First-principles data

1. chalcopyrite AgGaTe2: PBEsol, harmonic, on the crystal relaxed again in that (remark: without LO-TO splitting) highest zone-center phonon 200 cm-1
2. Li2GeO3 (space group #36): PBE+D3 (remark: without LO-TO splitting) highest zone-center phonon 780 cm-1
3. calomel (HgCl): MS2 (remark: without LO-TO splitting) highest zone-center phonon 275 cm-1 [expt.: highest zone-centre phonon = 275 cm⁻¹ (Raman scattering)]
4. Be (space group #194): PBEsol, harmonic, on the crystal relaxed again in that (remark: without LO-TO splitting) highest zone-center phonon 698 cm-1
5. 1T-ZrS2 (space group #164): revPBE (remark: it relaxed far from the starting structure; without LO-TO splitting) highest zone-center phonon 321 cm-1 [expt.: highest zone-centre phonon = 335 cm⁻¹ (Raman at room temperature)]
6. delafossite CuGaO2: r²SCAN+D4 (remark: without LO-TO splitting) highest zone-center phonon 734 cm-1 [expt.: highest zone-centre phonon = 729 cm⁻¹ (rhombohedral delafossite, Raman spectroscopy)]
7. orthorhombic Al2W3O12: revPBE+D3 (remark: D3 may have made this false; without LO-TO splitting) highest zone-center phonon 1028 cm-1
8. spinel Ag2MoO4: r²SCAN+rVV10 (remark: without LO-TO splitting) highest zone-center phonon 867 cm-1 [expt.: highest zone-centre phonon = 872 cm⁻¹ (powder, 295 K, micro-Raman)]
9. B1 NaF: MS2 (remark: without LO-TO splitting) highest zone-center phonon 250 cm-1 [expt.: highest zone-centre phonon = 250.5 cm⁻¹]
10. Cs2SnI6 double perovskite: r²SCANh (remark: without LO-TO splitting) highest zone-center phonon 162 cm-1
11. Ca12Al14O33 (space group #82): PBE0 (remark: without LO-TO splitting) highest zone-center phonon 933 cm-1
12. monoclinic LaVO4: r²SCAN+D4 (remark: without LO-TO splitting) highest zone-center phonon 901 cm-1 [expt.: highest zone-centre phonon = 881 cm⁻¹ (monazite, infrared)]
13. cubic SrTiO3: vdW-DF2 (remark: without LO-TO splitting) highest zone-center phonon 502 cm-1 [expt.: highest zone-centre phonon = 546.1 cm⁻¹ (cubic perovskite, single crystal, 300 K, FTIR reflectivity)]
14. rock-salt MnO (space group Fm-3m): PBE0 (remark: without LO-TO splitting) highest zone-center phonon 247 cm-1 [expt.: highest zone-centre phonon = 293.6 cm⁻¹ (rhombohedrally distorted rock salt, type-II antiferromagnetic, single crystal, 4.3 K, inelastic neutron scattering)]
15. LiNiPO4 (space group #62): PBEsol (remark: without LO-TO splitting) highest zone-center phonon 1085 cm-1
16. zinc blende AlAs: revPBE+D3 (remark: without LO-TO splitting) highest zone-center phonon 367 cm-1 [expt.: highest zone-centre phonon = 363 cm⁻¹ (zinc blende, Raman)]
17. scheelite SrWO4 (space group #88): optB88-vdW (remark: without LO-TO splitting) highest zone-center phonon 904 cm-1 [expt.: highest zone-centre phonon = 921 cm⁻¹ (room-temperature Raman scattering)]
18. Nb2CAs MAX phase: RPBE (remark: without LO-TO splitting) highest zone-center phonon 589 cm-1
19. wolframite-type MnWO4: optB86b-vdW (remark: without LO-TO splitting) highest zone-center phonon 786 cm-1 [expt.: highest zone-centre phonon = 885 cm⁻¹ (Raman scattering)]
20. rock salt NiO: r2SCAN (remark: without LO-TO splitting) highest zone-center phonon 385 cm-1 [expt.: highest zone-centre phonon = 399 cm⁻¹ (at room temperature, by infrared reflectivity, on a single crystal)]
21. monoclinic NiWO4: r2SCAN (remark: without LO-TO splitting) highest zone-center phonon 874 cm-1 [expt.: highest zone-centre phonon = 892 cm⁻¹ (monoclinic wolframite, single crystal, 300 K, polarized Raman scattering)]
22. CsCl-type TlI: B3LYP (remark: negative for an imaginary frequency, so the structure is unstable in this method; without LO-TO splitting) highest zone-center phonon -21 cm-1 [expt.: zone-centre TO phonon = 53 cm⁻¹ (CsCl type, infrared absorption)]
23. TbMnO3 (space group #62): vdW-DF3-opt2 (remark: without LO-TO splitting) highest zone-center phonon 629 cm-1 [expt.: highest zone-centre phonon = 644.4 cm⁻¹ (orthorhombic perovskite, single crystal, 300 K, far-infrared reflectivity)]
24. tetragonal AgGaS2: vdW-DF-cx (remark: without LO-TO splitting) highest zone-center phonon 351 cm-1 [expt.: highest zone-centre phonon = 368 cm⁻¹ (a transverse E mode)]
25. zincochromite (ZnCr2O4): SCAN (remark: without LO-TO splitting) highest zone-center phonon 698 cm-1 [expt.: highest zone-centre phonon = 688 cm⁻¹ (cubic spinel, single crystal, 300 K, Raman scattering)]
26. α-KYbW2O8: revPBE+D3 (remark: without LO-TO splitting) highest zone-center phonon 906 cm-1
27. cubic SrF2 (space group #225): PBE0 (remark: without LO-TO splitting) highest zone-center phonon 281 cm-1 [expt.: highest zone-centre phonon = 383 cm⁻¹ (fluorite, 300 K)]
28. zinc blende ZnSe: PET-OMat, harmonic, on a structure that the potential relaxed and DFT didn't (remark: without LO-TO splitting) highest zone-center phonon 195 cm-1 [expt.: highest zone-centre phonon = 205 cm⁻¹ (zinc blende, powder, 300 K, Raman scattering)]
29. corundum-type Mg4Ta2O9: PET-OMat, harmonic, on a structure that the potential relaxed and DFT didn't (remark: without LO-TO splitting) highest zone-center phonon 791 cm-1 [expt.: highest zone-centre phonon = 823 cm⁻¹ (powder, 84 K, Raman scattering)]
30. alpha-MoO3 (space group #62): r²SCAN+rVV10 (remark: without LO-TO splitting) highest zone-center phonon 1058 cm-1 [expt.: highest zone-centre phonon = 996 cm⁻¹ (orthorhombic alpha, 300 K, micro-Raman)]
31. rock salt RbF (space group #225): PET-MAD, harmonic, on a structure that the potential relaxed and DFT didn't (remark: without LO-TO splitting) highest zone-center phonon 161 cm-1 [expt.: highest zone-centre phonon = 156 cm⁻¹ (far-infrared reflection)]
32. rock salt CdO: PET-OMAD, harmonic, on a structure that the potential relaxed and DFT didn't (remark: without LO-TO splitting) highest zone-center phonon 264 cm-1 [expt.: highest zone-centre phonon = 262 cm⁻¹ (rocksalt, infrared measurements)]